Computed values

CaAgAs in P-62m, No. 189 | DFT-PBEsol (remark: doubtful) | C44: 45.94 GPa | ν_VRH: 0.249 | aggregate compressional wave velocity VP: 4.604 km s⁻¹ | transverse wave speed cT in a polycrystalline solid: 2.661 km s⁻¹ | elastic-constant Debye temperature TD: 320.6 K; vs experiment: Debye temperature 278 K (single crystal, calorimetric, low-temperature Cp/T fit with T^3 and T^5 terms)
YScIn2N4 in R-3m, No. 166 | MACE-MPA-0 (machine-learned potential) | C44: 64.97 GPa | ν_VRH: 0.265 | aggregate compressional wave velocity VP: 5.953 km s⁻¹ | transverse wave speed cT in a polycrystalline solid: 3.366 km s⁻¹ | elastic-constant Debye temperature TD: 473.3 K